DFT results

[DFT-r2SCAN] orthorhombic La2NCl3 (Ibam, #72): volume per atom = 25 Å^3/atom
[DFT-PBE] ThCr2Si2-type Rh2BaAs2: volume per atom = 22 Å^3/atom
[r2SCAN+rVV10] rhombohedral Y5H7Se4 (R3m, #160): volume per atom = 15 Å^3/atom
[r2SCAN+rVV10] Ra3SiO (Pnma): volume per atom = 33 Å^3/atom
[DFT-r2SCAN] DyPdTl (P-62m): volume per atom = 22 Å^3/atom [experiment: volume = 21.39 Å³/atom (diffraction)]
[DFT-r2SCAN] cubic ordered RhGa0.5Al0.5 (Fm-3m, #225): volume per atom = 13 Å^3/atom
[DFT-r2SCAN] tetragonal BaHCl (P4/nmm, #129): volume per atom = 23 Å^3/atom [experiment: volume = 23.29 Å³/atom (diffraction)]
[rev-vdW-DF2] monoclinic AlAgP2S6 (C2, #5): volume per atom = 20 Å^3/atom
[DFT-PBE] antiperovskite InLa3O: volume per atom = 26 Å^3/atom
[r2SCAN+rVV10] HfPdPb (Amm2): volume per atom = 22 Å^3/atom
[DFT-r2SCAN] rhombohedral HfAcN2 (R-3m, #166): volume per atom = 15 Å^3/atom
[DFT-r2SCAN] hexagonal LaPbTlF6 (P-6, #174): volume per atom = 16 Å^3/atom
[r2SCAN+rVV10] CuGaI4 (I-4): volume per atom = 35 Å^3/atom [experiment: volume = 35.91 Å³/atom (diffraction)]
[r2SCAN+rVV10] GaOBr (Pca21): volume per atom = 21 Å^3/atom
[DFT-r2SCAN] monoclinic GaNi2 (P2/m, #10): volume per atom = 11 Å^3/atom
[r2SCAN+rVV10] hexagonal PtLa (P-6m2, #187): volume per atom = 27 Å^3/atom
[r2SCAN+rVV10] monoclinic BiCa2F (P2_1/c, #14): volume per atom = 26 Å^3/atom
[r2SCAN+rVV10] tetragonal VBO4 (I-4, #82): volume per atom = 13 Å^3/atom
[DFT-r2SCAN] TmRh6P4 (P-6): volume per atom = 14 Å^3/atom
[DFT-r2SCAN] orthorhombic PtMg2O4 (Imma, #74): volume per atom = 11 Å^3/atom
[DFT-r2SCAN] Ba2NiSi3 (P-62m): volume per atom = 25 Å^3/atom
[DFT-r2SCAN] orthorhombic Ga2NiLa (Cmcm, #63): volume per atom = 20 Å^3/atom
[DFT-r2SCAN] orthorhombic PtPr2 (Pnma, #62): volume per atom = 28 Å^3/atom
[r2SCAN+rVV10] orthorhombic Hf2N2S (Immm, #71): volume per atom = 16 Å^3/atom